Simulation summary

[r2SCAN+rVV10] LiOH (space group R3m): density = 1.77 g cm⁻³, energy of cohesion = 3.88 eV per atom; vs expt.: LiOH (P4/nmm): cohesive energy 266.48 kcal/mol (single crystal, atomization enthalpy at 298.15 K); LiOH (tetragonal, P4/nmm): density 1.46 g/cm³ (298 K)
[DFT-HSE06] AgF6K2 (space group C2/m, #12): net spin moment = 0.00 μ_B/atom
[r2SCAN+rVV10] HgLi2Sc2Te5 (space group R3m, #160) (remark: without LO-TO splitting): highest-frequency Γ mode without LO–TO splitting = 319 1/cm
[r2SCAN+rVV10] F5Li2Mn (space group C2/c, #15): net spin moment = 0.00 μ_B/atom
[DFT-r2SCAN] BNaO6Si2 (space group C2, #5): density = 2.62 g cm⁻³, E_hull (compound itself excluded from the hull) = 33 meV per atom, energy of cohesion = 6.14 eV per atom
[DFT-r2SCAN] FeMnTi (space group Cmcm, #63), no spin: V/N = 12.1 Å3/atom
[r2SCAN+rVV10] Cs2HgS4Sn (space group I-42m, #121): calculated smallest direct band-gap energy Eg,dir = 2.25 eV
[HSEsol] Li2CdGeS4 (space group Pmn21): calculated smallest direct band-gap energy Eg,dir = 3.45 eV, density = 3.27 g cm⁻³, E_hull (compound itself excluded from the hull) = -11 meV per atom; vs expt.: band gap 3.15 eV
[DFT-r2SCAN] V2OsC (space group P63/mmc): net spin moment = 0.00 μ_B/atom
[DFT-r2SCAN] CdClCsF2 (space group P4/mmm, #123): heat of formation = -2.33 eV per atom
[DFT-r2SCAN] MnO4Tc (space group P21/c, #14): V/N = 10.1 Å3/atom
[DFT-PBE] AsY2 (space group P-3m1, #164): heat of formation = -0.91 eV per atom